Simulation summary

MnP-type nickel monosilicide by DFT-PBE => atomic volume 12 A^3/atom [measured: volume 12.10 Å³/atom (diffraction)]
hexagonal YNiAl (P-62m) by revPBE+D3 => atomic volume 17 A^3/atom
alpha-SnS (Pnma) by BEEF-vdW => atomic volume 27 A^3/atom [measured: volume 24.19 Å³/atom (diffraction)]
yttrium gallium garnet (Y3Ga5O12) by r2SCAN+D4 => atomic volume 11 A^3/atom [measured: volume 11.55 Å³/atom (diffraction)]
monoclinic AlVTe2O8 (P21/c) by revTPSS => atomic volume 13 A^3/atom [measured: volume 13.05 Å³/atom (298 K, diffraction)]
Sn4As3 (R-3m) by MS2 => atomic volume 25 A^3/atom [measured: volume 24.76 Å³/atom (diffraction)]
Ni2MnGa (Fm-3m) by rVV10 => atomic volume 12 A^3/atom
Heusler Ru2MnSi (Fm-3m) by DFT (LDA) => atomic volume 12 A^3/atom
CuAl2-type iron digermanide by rev-vdW-DF2 => atomic volume 14 A^3/atom
cubic IrSn2 (Fm-3m) by DFT (LDA) => atomic volume 21 A^3/atom [measured: volume 21.22 Å³/atom (diffraction)]
rhombohedral chromium(III) fluoride (R-3c) by r2SCAN+rVV10 => atomic volume 11 A^3/atom
Sr2ZnSn2OS6 (P-421m) by vdW-DF-cx => atomic volume 24 A^3/atom